First-principles data

- B₅AlN₄P₂ (R3, No. 146), -1% equibiaxial strain in (0001): rSCAN volume 8.8 Å3/atom
- ordered Si₀.₅Ge₀.₅O₂ (Cmmm, No. 65): SevenNet-0 (machine-learned potential) volume 8.9 Å3/atom
- Ag2CuAl4 (R3m): DFT-PBEsol volume 15.4 Å3/atom
- Ag₂CdGeTe₃S (P1, No. 1), P1-type order, 50% pairs of dissimilar atoms: PET-OMat-S (machine-learned potential) volume 30.6 Å3/atom
- Cs₂NiCl₅ (P4/mmm, No. 123): r²SCAN+rVV10 volume 31.0 Å3/atom
- Ti₂NbSiGe₅ (C2, No. 5): DFT-PBEsol volume 15.3 Å3/atom
- orthorhombic Ni₂Si, -2.25% equibiaxial strain in (100): DFT-r2SCAN volume 10.6 Å3/atom; vs measured: unstrained Ni2Si (Pnma): volume 10.92 Å³/atom (diffraction)
- ordered Sc₀.₂Al₀.₄Ga₀.₄N (I4̄m2, No. 119): DFT-r2SCAN volume 11.6 Å3/atom
- anatase-type SnO₂ (I4₁/amd, No. 141): SevenNet-0 (machine-learned potential) volume 14.2 Å3/atom; vs measured: SnO2 (P42/mnm): volume 11.92 Å³/atom (diffraction)
- Zr3Ta4C7 (R3m): MACE-MPA-0 (machine-learned potential) volume 11.9 Å3/atom
- ordered Mg₀.₂Hg₀.₈S₀.₂Se₀.₈ (R3m, No. 160): DFT-r2SCAN volume 28.2 Å3/atom
- ordered W₀.₂₅Mo₀.₇₅S₀.₂₅Se₁.₇₅ (Pm, No. 6): GFN1-xTB (tight binding) (remark: doubtful: it relaxed to a cell whose proportions differ from the given one's by over 8%) volume 19.4 Å3/atom
- ordered CdS₀.₅Se₀.₅ (Pmmn, No. 59): DFT-r2SCAN volume 21.7 Å3/atom
- La₂Pt₄InCd₃ (P4̄m2, No. 115): PET-MAD-S 1.6 (machine-learned potential) volume 22.0 Å3/atom
- Ti4CoNiAl5 (Pm), -2% biaxial strain in the (010) plane: CHGNet 0.3.0 (machine-learned potential) volume 15.5 Å3/atom
- SnClF₃ (Cmcm, No. 63), at a pressure of 4 GPa: DFT (LDA) volume 15.1 Å3/atom
- CoAl₃ (P6₃/mmc, No. 194), uniaxially strained by +0.75% along [0001]: rMS-RPBEl volume 14.1 Å3/atom
- Ca₄ZnO₅ (I4, No. 79): MACE-MPA-0 (machine-learned potential) volume 13.4 Å3/atom
- cubic perovskite BaZrO₃: SevenNet-l3i5 (machine-learned potential) volume 15.4 Å3/atom; vs measured: volume 14.73 Å³/atom (diffraction)
- VFe4AlSi2 (R3m), -2.4% uniaxial strain along [0001]: DFT-r2SCAN volume 10.6 Å3/atom
- Sc₂Si₂O₇ (P2₁/c, No. 14): MACE-MPA-0 (machine-learned potential) volume 11.7 Å3/atom; vs measured: Sc2Si2O7 (C2/m): volume 11.47 Å³/atom (diffraction)
- C18H10F2N2O4 (P-1), at 1 GPa: rVV10 volume 9.5 Å3/atom; vs measured: C18H10F2N2O4 (P-1) at ambient pressure: volume 10.92 Å³/atom (293 K, diffraction)
- Ti₂WPt₃ (P3m1, No. 156), at a pressure of 9 GPa: EAM (force field) volume 15.4 Å3/atom
- CdSr₄O₅ (C2/m, No. 12): DFT-r2SCAN volume 16.4 Å3/atom